Calculated properties

compound & symmetry & system & lab value & method & volume [Å³ per atom] \\
\hline
Na$_{3}$BiO$_{4}$ (sodium bismuth oxide) & I-42m & - & Na3BiO4 (P2/c): volume 13.08 Å³/atom (diffraction) & LDA & 16.4 \\
ordered Sn$_{0.25}$Si$_{0.75}$ & Fmm2 & (010) biaxial strain, ε = +1.5% & - & SevenNet-l3i5 (machine-learned potential) & 25.4 \\